TaTi2Ru3 [P4/mmm] by LDA → average volume per atom 14 Å³/atom
BaCuGa3 [I4mm] by PBEsol → D(E) averaged from about 0.2 eV below to about 0.2 eV above E$_{F}$ 0.419 states/eV per atom, Hill-averaged shear modulus G$_{H}$ 34.04 GPa, VRH-averaged elastic modulus E 86.19 GPa, second-order elastic constant C$_{11}$ 107.1 GPa, second-order elastic constant C$_{12}$ 24.17 GPa, second-order elastic constant C$_{13}$ 50.13 GPa
CaCu$_{4}$In [No. 216] by WC → D(E) averaged from about 0.2 eV below to about 0.2 eV above E$_{F}$ 0.484 states/eV per atom
SrSc$_{2}$ZrO$_{6}$ [No. 164] by PBEsol (remark: doubtful) → directionally averaged lattice thermal conductivity κ$_{L}$ at 300 K 4.498 W m-1 K-1, lattice thermal conductivity κ$_{⊥}$ (normal to c) at 300 K 4.940 W m-1 K-1, mean κ$_{lat}$ of the monoisotopic crystal at T = 300 K 4.505 W m-1 K-1
InSiTe$_{2}$S [No. 5], at 0.5 GPa by rVV10 → calculated minimum direct band gap 0.673 eV
Pd$_{2}$InF$_{8}$ [No. 12], -1% uniaxial strain along [010] by HISS → calculated electronic band gap 0.0 eV
Mg4Cu3In [P4/mmm] by r2SCAN → ΔE$_{f}$ -0.1 eV/atom
Na$_{3}$Ti$_{2}$CoO$_{6}$ [No. 12] by PBEsol → net magnetic moment μ 0.2 μB/atom
AgCd$_{2}$InS$_{4}$ [No. 121] by PBEsol (remark: without LO-TO splitting) → highest optical phonon frequency at Γ 306 cm⁻¹
TiZrSe$_{4}$ [No. 164] by r²SCAN+D3(BJ) → average volume per atom 24 Å³/atom [measured: TiZrSe4 (P2/m): volume = 23.13 Å³/atom (diffraction)]
Ti$_{2}$Pt$_{2}$GeSi [No. 160] by HSE06 (remark: without LO-TO splitting) → highest optical phonon frequency at Γ 347 cm⁻¹
Zn$_{5}$SSe$_{3}$Te [No. 44] by PET-OMat-S (machine-learned potential) (remark: without LO-TO splitting) → highest optical phonon frequency at Γ 278 cm⁻¹
Ti$_{3}$Ge [No. 139] by r2SCAN → a-axis lattice constant 3.873 angstrom, length of lattice vector c 8.568 angstrom, D$_{calc}$ 5.589 g/cm3, mean nearest-neighbor separation 2.738 angstrom
Na$_{2}$InGaSe$_{4}$ [No. 82] by PBEsol → electron effective mass 0.20 m0
TiSn$_{2}$S$_{3}$Se$_{3}$ [No. 146] by HSE06+D3(BJ) → ΔE$_{f}$ -0.8 eV/atom
PtSe$_{6}$Br$_{2}$ [No. 2] by rVV10 (remark: doubtful) → electron effective mass 0.63 m0